PtS2Sc6 (#189) was studied in HSE06 (remark: doubtful: it includes the strain energy of another functional's geometry), where its formation energy per atom equals -1.08 eV atom⁻¹. Within r²SCAN, GaTi3 (#139) (+2% (001) biaxial strain) is found to have a lattice parameter along the a axis of 3.977 angstrom, a lattice parameter c of 8.396 angstrom, a density ρ of 5.335 g/cm3, an average distance from each atom to its closest neighbor of 2.812 angstrom, a min. Ti–1NN distance of 2.812 angstrom and a distance from titanium to the furthest atom in its first coordination sphere of 2.891 angstrom. BiCs4O5P (#8) was studied in HSE06, where its onset energy of strong light absorption (abs. coeff. 10/μm) equals 2.807 eV, its spectral reflectance at 589 nm equals 11.31 %, its optical constant n at 589 nm equals 2.013, its k (589 nm) equals 0.000, its optical constant n at 193 nm equals 2.039 and its k (193 nm) equals 0.506. Cd2LuO6Sb (#12) (at the lattice parameters of Ca2LuSbO6) was studied in AM05 (remark: doubtful), where its hole effective mass (harmonic mean over directions) equals 2.249 m₀. Mg3Se2Te2Zn (#25) was studied in PBEsol, where its effective mass of electrons equals 0.17 m₀. Within LAK, Ga6AlInAs7Sb (Cm) (-1% uniaxial strain along [001]) is found to have a calculated VBM–CBM gap of 1.10 eV. Within r2SCAN+rVV10, Se2Ti (#186) (-3% (0001) biaxial strain) is found to have a near-Fermi-level density of states (DOS, window half-width ≈ 0.2 eV) of 0.284 states/eV per atom. Within PBEsol, Ag2BaPd (#63) (+1.6% (100) biaxial strain) is found to have a near-Fermi-level density of states (DOS, window half-width ≈ 0.2 eV) of 0.373 states/eV per atom, an E(ε) − E(0) of 1.857 meV per atom and an average in-plane stress (tensile positive) of 0.926 GPa. Nb2S7SeSn2 (#156) (at 1 GPa) was studied in PBEsol, where its calculated VBM–CBM gap equals 0.00 eV. Within PBEsol, chalcopyrite GeP2Zn (#122) is found to have a hole effective mass (harmonic mean over directions) of 0.201 m₀. Experimentally, it has a hole mass of 0.5 m_e (260 to 430 K, transport). FeNi4Pt (#65) (+4.5% (100) biaxial strain) was studied in EAM (force field), where its mean atomic volume equals 11.5 A^3/atom. Within r²SCAN, polar orthorhombic O2Zr (-1.5% (010) biaxial strain) is found to have a hole effective mass (harmonic mean over directions) of 1.869 m₀, an E(ε) − E(0) of 6.780 meV per atom and an average in-plane stress (tensile positive) of -6.096 GPa. Ga4Al2As3Sb3 (P3m1) (-3% biaxial strain in the (0001) plane) was studied in r²SCAN, where its strain component in the direction normal to (0001) equals 1.381 %. SSc4 (#64) was studied in PBEsol, where its calculated VBM–CBM gap equals 0.00 eV. Al4Si2SeS (Aem2) was studied in r2SCAN+D3(BJ) (remark: doubtful: it includes the strain energy of another functional's geometry), where its energy per atom referenced to the I-4 atomic arrangement equals 33.65 meV per atom. Within LDA, AlHgY2 (#123) (at the lattice parameters of Y2ZnAl) is found to have a calculated VBM–CBM gap of 0.00 eV. zincblende HgS was studied in PBEsol, where its mean atomic volume equals 25.5 A^3/atom. When it is measured, the volume is 25.05 Å³/atom (diffraction). C16H12N2O8PtS4 (#2) was studied in rVV10 (remark: without LO-TO splitting), where its highest-frequency Γ mode without LO–TO splitting equals 3156 1/cm. Fe2S3 (P21/m) was studied in LDA, where its near-Fermi-level density of states (DOS, window half-width ≈ 0.2 eV) equals 0.730 states/eV per atom and its largest on-site spin moment equals 0.000 Bohr magnetons. Within LAK, TaWS3Se (P3m1) is found to have a near-Fermi-level density of states (DOS, window half-width ≈ 0.4 eV) of 0.325 states/eV per atom. Within HSE06, La2NiS4 (#69) (remark: doubtful: the k-points may have missed a band edge, or a crossing of bands) is found to have a calculated VBM–CBM gap of 1.66 eV. PbSeTeZn (#156) (at the lattice parameters of PbCdSeTe) was studied in r²SCAN, where its average distance from each atom to its closest neighbor equals 2.772 angstrom and its avg. NN distance at the Zn site (4 neighbors) equals 2.659 angstrom. IrO6Sr2Zr (#12) was studied in r2SCAN+D3(BJ), where its mean atomic volume equals 12.9 A^3/atom. Al2CNNb4 (#162) was studied in PET-OMat-S (machine-learned potential), where its bulk modulus B0 equals 166 GPa. Within HSE06, VTaSe4 (P2/c) is found to have a magnetization M of 0.34 μ_B/atom. B1 FRb (ε_[110] = +2%, uniaxial) was studied in PBEsol, where its calculated minimum direct band gap equals 5.695 eV. Measurements on unstrained FRb (Fm-3m) find a band gap of 10.4 eV. Ir4MgSc (#216) (ε_[111] = -0.5%, uniaxial) was studied in PBEsol, where its mean atomic volume equals 16.2 A^3/atom. Within PBEsol+D3, orthorhombic tridymite (O2Si) (#20) (remark: doubtful) is found to have a hole effective mass (harmonic mean over directions) of 2.761 m₀. Within r2SCAN+D3(BJ), 2H-NbS2 (P63/mmc) (+2% uniaxial strain along [11-20]) is found to have a lattice parameter c of 11.90 angstrom, a density ρ of 4.504 g/cm3, an average distance from each atom to its closest neighbor of 2.466 angstrom, a min. S–1NN distance of 2.466 angstrom, a distance from sulfur to the furthest atom in its first coordination sphere of 2.480 angstrom and a mean transverse strain ε_trans of -0.479 %. In the lab, unstrained NbS2 (2H, P63/mmc) shows a = 3.31, c = 11.89 Å. In the lab, unstrained NbS2 (hexagonal, P63/mmc) shows a density of 4.41 g/cm³. Within MS-PBEl, Al2Au2HfNi2Zr (#156) is found to have a formation energy per atom of -0.69 eV atom⁻¹. Within LDA, Al3Ca3NbO14Sn2 (#150) (remark: doubtful: it includes the strain energy of another functional's geometry) is found to have a formation energy per atom of -2.88 eV atom⁻¹. Ni8Li (I4/mmm) was studied in r2SCAN+rVV10, where its near-Fermi-level density of states (DOS, window half-width ≈ 0.2 eV) equals 1.151 states/eV per atom, its spin polarization around the Fermi energy equals -75.64 % and its largest on-site spin moment equals 0.738 Bohr magnetons.